DFT results

[vdW-DF3-opt1] Ga₄NP₂As (P4̄m2): computed band-gap energy = 0.2 eV
[HSE06] Ag₂HgGeS₃Te (Cm), under biaxial strain of -1.5% in the (001) plane: computed band-gap energy = 0.9 eV
[WC] ZnScInSSe₃ (P1): computed band-gap energy = 1.8 eV
[optB88-vdW+U+SOC] beta-cobalt(II) pyrophosphate: magnetic moment = 0.5 Bohr magnetons per atom
[PET-OMat-S (machine-learned potential)] RbMg₄Sb₃ (P4/mmm): lowest ω_opt(Γ) (< 0 if imaginary) = 32.81 cm-1, κl,avg (300 K) = 1.024 W/(m·K), lattice thermal conductivity perpendicular to the c axis at 300 K = 1.383 W/(m·K), κL along the c axis at 300 K = 0.304 W/(m·K), average lattice thermal conductivity of the isotopically pure crystal at 300 K = 1.057 W/(m·K)
[r2SCAN] GdTaO4 (P2/c), +4.5% shear strain between [010] and [100]: largest on-site spin moment = 6.928 μ_B, E_strain = 5.801 meV/atom, shear component of the stress tensor = 3.255 GPa
[r2SCAN] Ga₂Al₂P₃Sb (C2), at 6 GPa: lowest ω_opt(Γ) (< 0 if imaginary) = 89.86 cm-1
[HSE06] CsMgAuTe₂ (Cmme): computed band-gap energy = 2.9 eV
[PBEsol+D3(BJ)] Ga₄AsP₂Sb (I4̄): directional harmonic mean hole mass ⟨1/mh*⟩⁻¹ = 0.170 mₑ, mixing enthalpy with respect to I4̄2m Ga₄P₃Sb and I4̄2m Ga₄As₃Sb = -3.034 meV/atom
[PBEsol] Ag2ZnPbTe4 (I-42m), at 3 GPa: DOS near EF (about ±0.2 eV) = 0.307 states/eV per atom
[HSE06] rock-salt hafnium mononitride, +0.8% axial strain in the [111] direction: volume = 12 Å³ per atom; vs expt.: unstrained HfN (Fm-3m): volume 11.53 Å³/atom (diffraction)
[LDA] AgZn₂GaTe₄ (I4̄2m): computed lowest direct band-gap energy E_dir = 0.540 eV
[PET-OMat-S (machine-learned potential)] YCuOSe (P4/nmm): volume = 17 Å³ per atom
[PET-OMAD-S (machine-learned potential)] Sc₃In₃AlN₇ (R3m) (remark: without LO-TO splitting): ω_max(Γ) = 629 cm-1
[r2SCAN] LaNi₃Rh₂ (Cmmm): volume = 15 Å³ per atom
[BEEF-vdW] TiVS₄ (P2/m) (remark: doubtful: it relaxed to a cell whose proportions differ from the given one's by over 8%): volume = 20 Å³ per atom
[HSE06] Ni2In-type MnCoGe: DOS near EF (about ±0.2 eV) = 0.296 states/eV per atom, near-EF spin polarization = -17.69 %, largest on-site spin moment = 3.972 μ_B; vs expt.: ordered moment 2.4 μB (hexagonal Ni2In-type, for Mn, NMR)
[mBEEF] LaTi₂PdRh (Fmm2): computed band-gap energy = 0.0 eV
[TPSS] Mg₃GeO (Pm3̄m): volume = 15 Å³ per atom
[PBEsol] BeSnSSe (P3m1): volume = 24 Å³ per atom
[LDA] PtAl₇ (P2/m): volume = 15 Å³ per atom
[HSE06] FrLuTe₂ (P6₃/mmc): electron effective mass = 0.42 mₑ
[PBEsol] La₂Zr₃Zn₂ (R3m): formation enthalpy = -0.1 eV/atom
[PBEsol] MgCu2SnSe4 (I-4), +3% shear strain between [110] and [001]: E_strain = 1.917 meV/atom, shear component of the stress tensor = 0.879 GPa
[PET-MAD-S 1.6+D3(BJ) (machine-learned potential)] Sb₂STe₂ (C2/m): volume = 30 Å³ per atom
[r2SCAN] tin(IV) sulfide (SnS₂) (Fd3̄m), +1.8% shear deformation between [001] and [110]: mean nearest-neighbour (NN) spacing = 2.575 Å, shortest Sn nearest-neighbour distance = 2.570 Å, distance from Sn to its farthest first-shell neighbor = 2.586 Å
[r2SCAN] TaPbP (P4/nmm): volume = 20 Å³ per atom
[PET-OMat-S (machine-learned potential)] Sn₃SSe₂ (C2/m): volume = 27 Å³ per atom
[SevenNet-0 (machine-learned potential)] TiRuCoGa (F4̄3m), at 4 GPa (remark: without LO-TO splitting): ω_max(Γ) = 196 cm-1
[PBEsol] Rb2YScSeS3 (Pm): volume = 26 Å³ per atom
[AM05] BaTaO3 (Pm-3m): volume = 14 Å³ per atom
[PBEsol] CdHg₂Se₂Te (Imm2), at the lattice parameters of MgHg₂Se₂Te: mean nearest-neighbour (NN) spacing = 2.655 Å, average of the 4 shortest interatomic distances from the Cd site = 2.697 Å